Calculated properties

Mo3FeB3 (space group Cmcm) by r²SCAN -> 11 component of the elastic stiffness tensor in Voigt notation 501 GPa, 12 component of the elastic stiffness tensor in Voigt notation 212 GPa, 13 component of the elastic stiffness tensor in Voigt notation 174 GPa, 22 component of the elastic stiffness tensor in Voigt notation 505 GPa, 23 component of the elastic stiffness tensor in Voigt notation 202 GPa, 33 component of the elastic stiffness tensor in Voigt notation 521 GPa
CuCmOTe (space group P4/nmm) by r²SCAN -> average atomic basin volume of copper from Bader analysis 14.4 Å^3, mean atomic basin volume of curium from Bader analysis 18.6 Å^3, average atomic basin volume of oxygen from Bader analysis 12.5 Å^3, average atomic basin volume of tellurium from Bader analysis 31.9 Å^3
Ba2LaRuO6 (space group C2/m) by r²SCAN -> largest sphere-integrated spin magnetic moment 1.61 μB [experiment: ordered moment 1.96 μB (for Ru, give or take 0.1, by neutron diffraction)]
Ag2SeF6 (space group P42/mnm) by r²SCAN -> ΔH_f -1.46 eV/atom
HgBr2 (space group P-3m1) by r2SCAN+rVV10 -> conduction-band mass along the layers 0.27 m_0, conduction-band density-of-states effective mass 0.26 m_0, N_c at 300 K 3.4e+18 per cm³, CB1–CB2 separation 3.53 eV, hole effective mass 1.1 m_0, m_h* (DOS) 4.4 m_0
KSb (space group P21/c) by r2SCAN+rVV10 shifted to the HSE06 gap -> calculated absorption edge offset above E_g 0.12 eV, energy at which direct absorption first reaches 10 per micrometre 1.95 eV, direct optical absorption coefficient α at λ = 589 nm 12 per μm, theoretical maximum power conversion efficiency of a 0.5 μm thick solar cell from direct absorption 30.3 %
Mn2SiO5 (space group Pnnm) by r2SCAN+U -> volume dependence of the magnetic moment, ∂ln m/∂ln V 0.17, bulk modulus of elasticity 125 GPa
Y2Cu3ZnGe4 (space group P-4m2) by r²SCAN -> Fermi-level density of states 0.22 per eV per atom
Ag2HgF8 (space group P4/mcc) by r2SCAN shifted to the HSE06 gap -> energy at which direct absorption first reaches 1 per micrometre 3.34 eV, calculated absorption edge offset above E_g 0.35 eV, energy at which direct absorption first reaches 10 per micrometre 3.69 eV, direct optical absorption coefficient α at λ = 589 nm 0.00 per μm, theoretical maximum power conversion efficiency of a 0.5 μm thick solar cell from direct absorption 1.9 %
Ba2SeO5 (space group I4mm) by r2SCAN shifted to the HSE06 gap -> energy at which direct absorption first reaches 1 per micrometre 4.67 eV, calculated absorption edge offset above E_g 0.81 eV, energy at which direct absorption first reaches 10 per micrometre 5.72 eV, direct optical absorption coefficient α at λ = 589 nm 0.00 per μm, theoretical maximum power conversion efficiency of a 0.5 μm thick solar cell from direct absorption 0.0 %
CaZn11 (space group I41/amd) by r²SCAN -> interband ε_2 at 0.5 eV 56, interband ε_2 at 0.75 eV 57, interband ε_2 at 1 eV 52, interband ε_2 at 1.25 eV 58, interband ε_2 at 1.5 eV 59, interband ε_2 at 2 eV 47
ScRhSn (space group P63/mmc) by r²SCAN -> unscreened free-electron (Drude) plasma energy 5.13 eV, smallest eigenvalue of the unscreened plasma frequency tensor 4.48 eV, energy of the lowest plasmon mode 15.01 eV, absorptance averaged over the solar spectrum in the opaque limit 47 %, luminous transmittance T_lum for a 10 nm thin film 31 %, width of the photon-energy range with hyperbolic dispersion 0.00 eV
Pd9Pt2Bi (space group P4/mmm) by r²SCAN -> ħω_p 3.13 eV, root-mean-square Fermi velocity 2.43 ×10⁵ m/s, ρ·λ 15.2 ×10⁻¹⁶ Ω m², ħω_p,min 2.56 eV, maximum Drude plasma frequency 3.38 eV, ρλ product along the best axis 13.2 ×10⁻¹⁶ Ω m²
AgGa5Al4 (space group C2/m) by r²SCAN -> unscreened free-electron (Drude) plasma energy 7.17 eV, smallest eigenvalue of the unscreened plasma frequency tensor 5.20 eV, energy of the lowest plasmon mode 14.14 eV, −Re(ε)/Im(ε) at a wavelength of 633 nm 1.0, absorptance averaged over the solar spectrum in the opaque limit 19 %, luminous transmittance T_lum for a 10 nm thin film 11 %
Mg2Mn3O8 (space group R3m) by HSE -> calculated minimum direct band gap 3.22 eV
V5CrAl2 (space group I4/mmm) by r²SCAN -> ρ × λ (worst axis) 44.4 ×10⁻¹⁶ Ω m²